B2 InY [Pm-3m]; r2SCAN; shear modulus μ 23 GPa; Young's modulus of elasticity 62 GPa
Ca2PCl [R-3m]; HSE06, on r2SCAN's cells; pressure coefficient of the HSE06 band gap -87.1 meV per GPa
MnRb2F5 [P4/mmm]; r2SCAN+U; calculated band gap 2.25 eV
Cu3SbSe4 [I-42m]; PBE; atomic volume 23.4 A^3/atom [expt.: volume 22.59 Å³/atom (diffraction)]
CuY2O4 [I4/mmm]; r2SCAN+rVV10; ρ 6.15 g/cm³; decomposition energy (negative if stable) 187 meV atom⁻¹; cohesive energy 6.30 eV atom⁻¹
NbZnAgSe4 [P-42m]; HSE06; calculated direct band gap 1.23 eV
Os4NbHf3 [I4/mmm]; r2SCAN; atomic volume 16.8 A^3/atom
Ta2Ba3RaO9 [P-3m1]; HSE06; atomic volume 17.3 A^3/atom